First-principles data

crystal & space group & case & method & remark & volume per atom [Å3/atom] & measured \\
\hline
Co$_2$Si & Fm$\bar{3}$m & - & r2SCAN & - & 11.9 & Co2Si (Pnma): volume = 10.89 Å³/atom (diffraction) \\
AuIrS$_2$ & R$\bar{3}$m & +2% uniaxial strain along [0001] & r²SCAN-L & - & 19.7 & - \\
RbKNaTiOF5 & Imm2 & - & r2SCAN & - & 14.8 & - \\
Zn$_2$MgO$_3$ & P$\bar{3}$m1 & - & HSE06 & - & 9.6 & - \\
Pb$_4$MgS$_5$ & R$\bar{3}$m & at 1 GPa & r2SCAN & - & 24.4 & - \\
ScNbO$_4$ & C2/c & - & PBEsol & - & 10.8 & - \\
Ga4BP5 & I-4m2 & - & PBEsol & - & 18.2 & - \\
CsK$_2$BiF$_6$ & R3 & - & PET-MAD-S 1.6 (machine-learned potential) & - & 21.8 & - \\
KMg$_4$Sb$_3$ & P4/mmm & - & PET-MAD-S 1.6+D3(BJ) (machine-learned potential) & - & 29.4 & - \\
pyrite-type SiO$_2$ & - & - & vdW-DF3-opt1 & - & 7.4 & SiO2 (P3221): volume = 12.55 Å³/atom (diffraction) \\
MgCdO$_2$ & R3m & +3.6% biaxial strain in the (0001) plane & PBEsol & - & 14.6 & - \\
PbSi$_3$Ge$_8$ & P1 & - & r2SCAN & - & 23.3 & - \\
cubic Cs$_2$AgBiBr$_6$ & - & at 6 GPa & HSE06 & - & 31.3 & - \\
MgRh2Ga & Fm-3m & - & LDA & - & 13.5 & - \\
Ti$_2$SnO$_6$ & Ima2 & - & PBEsol & doubtful: two programs disagree under PBEsol & 19.5 & - \\
La2CuAl & Pmm2 & - & PBEsol & - & 23.6 & - \\